At the PBEsol level, HoSb2O4Cl (P4/mmm) shows a calculated band gap of 0.43 eV.
According to HSE06, CaO has a calculated band gap of 5.32 eV. When it is measured, the optical gap is 6.9 eV (at an unstated temperature).